Formula & Space group & Case & Theory & Remark & ω$_{max}$(Γ) [1/cm] & lab value \\
\hline
Li$_{3}$H$_{2}$F & P$\bar{3}$m1, No. 164 & - & PBEsol & without LO-TO splitting & 1095 & - \\
HgIn4Sb4S & R3m & - & r²SCAN & without LO-TO splitting & 299 & - \\
greenockite (cadmium sulfide) & - & -2.25% axial strain in the [1$\bar{1}$00] direction & Stillinger-Weber (force field) & without LO-TO splitting & 388 & CdS (F-43m): highest zone-centre phonon 246 cm⁻¹ (film, 4.1 nm, 100 K, in situ resonant Raman) \\
AlB2-type CrB2 & P6/mmm & +1.5% biaxial strain in the (11-20) plane & PBEsol & without LO-TO splitting & 945 & - \\